First-principles data

Q: What does r²SCAN+U+rVV10 give for NiCsSbCl6 [P312]?
A: The m*_DOS (electrons) is 13 mₑ, the effective density of states for electrons at T = 300 K is 1.1e+21 cm^-3, the energy offset of the next same-spin conduction band is 0.02 eV, the separation between the spin-up and spin-down conduction band minima is 1.01 eV, the hole eff. mass is 20 mₑ and the mh* (DOS) is 14 mₑ.

Q: What does r²SCAN+rVV10 give for C15H20O2 [Cc]?
A: The splitting of the top two valence bands is 0.00 eV.

Task: estimate the r²SCAN+rVV10 result for BiAg3Te3 [R-3].
Answer: occupied Te 5s band centre relative to the VBM -11.04 eV, Te 5p orbital occupancy per atom 4.6 and occupied Te 5p band centre relative to the VBM -2.52 eV

Q: What does r²SCAN give for HfNi6Ge4 [P-6m2]?
A: The unscreened plasma energy of the conduction electrons is 2.86 eV, the lowest principal unscreened plasma frequency is 2.72 eV, the lowest plasmon frequency is 18.67 eV, the solar-weighted absorptance of an optically thick sample is 46 %, the T_vis of a 10 nm film is 25 % and the hyperbolic bandwidth is 0.00 eV.

Q: What does r²SCAN give for SnRh2Ce [Amm2]?
A: The mean atoms-in-molecules (AIM) basin volume for Ce is 18.4 Å3, the mean atoms-in-molecules (AIM) basin volume for Rh is 19.3 Å3 and the mean atoms-in-molecules (AIM) basin volume for Sn is 20.1 Å3.

Q: What does r²SCAN give for Ni2CoCr [I-4m2]?
A: The absorptive part of the interband relative permittivity at 0.5 eV is 62, the absorptive part of the interband relative permittivity at 0.75 eV is 60, the absorptive part of the interband relative permittivity at 1 eV is 51, the absorptive part of the interband relative permittivity at 1.25 eV is 44, the absorptive part of the interband relative permittivity at 1.5 eV is 39 and the absorptive part of the interband relative permittivity at 2 eV is 33.

Q: What does r²SCAN give for SrInGa [Imm2]?
A: The Ga 4p orbital occupancy per atom is 2.5 and the mean energy of the filled gallium 4p states measured from the Fermi level is -2.70 eV.

Task: estimate the r²SCAN result for AgTc2Ti3 [P4/mmm].
Answer: reflectivity (450 nm) 59 %, reflectivity (550 nm) 57 %, reflectivity (633 nm) 53 % and reflectivity (650 nm) 53 %

Task: estimate the r²SCAN result for the 193Ir Mössbauer spectrum of Fe2NiIr5 [I4/mmm].
Answer: average isomer shift relative to Ir metal 0.54 mm/s

Task: estimate the r²SCAN result for Li8As2Se [Immm].
Answer: m*_DOS (electrons) 0.47 mₑ, effective density of states for electrons at T = 300 K 8.1e+18 cm^-3, CB1–CB2 separation 1.62 eV, hole eff. mass 0.60 mₑ, mh* (DOS) 1.3 mₑ and Nv at 300 K 3.9e+19 cm^-3

Q: What does r²SCAN give for SnZnZr4 [P4/mcc]?
A: The average interband ε₂ between 800 and 2500 nm is 36.

Q: What does r²SCAN+rVV10 give for C17H15N3OS [P-1]?
A: The N 2p orbital occupancy per atom is 3.2, the occupied N 2p band centre relative to the VBM is -5.04 eV, the S 3p orbital occupancy per atom is 3.8 and the occupied S 3p band centre relative to the VBM is -4.01 eV.

Q: What does r²SCAN give for IrDySi3 [I4mm]?
A: The unscreened plasma energy of the conduction electrons is 4.23 eV, the lowest principal unscreened plasma frequency is 4.15 eV, the lowest plasmon frequency is 18.73 eV, the solar-weighted absorptance of an optically thick sample is 44 %, the T_vis of a 10 nm film is 21 % and the hyperbolic bandwidth is 0.00 eV.

Task: estimate the r²SCAN+rVV10 result for AgVO3·H2O [Pnma].
Answer: stiffness matrix element C44 21.4 GPa, stiffness matrix element C55 5.5 GPa and stiffness matrix element C66 22.7 GPa

Task: estimate the r²SCAN result for Ba3WO6 (tribarium tungstate) [P-1].
Answer: first-order pressure coefficient of the electronic gap 11.5 meV/GPa, calculated dE_g/d ln V -0.93 eV, calculated hydrostatic deformation potential of the lowest direct gap (dE/d ln V) -1.55 eV and bulk modulus B 81.4 GPa

Task: estimate the r²SCAN+rVV10 result for Ba3SiS5 [I4/mcm].
Answer: mean atomic volume 26.6 Å³/atom
Experiment gives Ba3SiS5 (Pnma) a volume of 27.44 Å³/atom (diffraction).